With GGA-PBE, we obtain for a nanosheet of ZnHgBr₄ (both in-plane lattice constants changed by +1.2%) an E_vac − E_VBM of 7.02 eV.
With LDA, we obtain for cubic Cs₃As in Fm3̄m (external pressure of 2 GPa) a calculated band gap Eg of 0.61 eV.
Calculations on rhombohedral BaTiO₃ (-1% (0001) biaxial strain) with rigid-ion Morse (force field) (remark: doubtful) yield a mean atomic volume of 12.6 Å^3/atom. Experimentally, unstrained BaTiO3 (R3m) has a volume of 12.83 Å³/atom (diffraction).
With LDA, we obtain for rhombohedral PbC in R3̄m a mean atomic volume of 20.1 Å^3/atom.
Calculations on monoclinic In₅AlPSb₅ in Cm (under uniaxial strain of -1% in the [100] direction) with GGA-PBE yield a strain energy of 0.447 meV per atom and a uniaxial tensile stress (negative in compression) of -0.413 GPa.
Calculations on BaSrTa2O6 in Amm2 (at 8 GPa) with GGA-PBE yield a longest O bond length in the first coordination shell of 2.093 angstrom and a volume strain εV of -4.902 %.
Calculations on tetragonal BaSrZr₂O₆ in P4/mmm with LAK (remark: doubtful) yield a hole conductivity effective mass (directional harmonic mean) of 1.328 m_0.
With PET-OMat-S (machine-learned potential), we obtain for Zn2Ga2C3 in R3m a single-crystal elastic constant C44 of 44.47 GPa.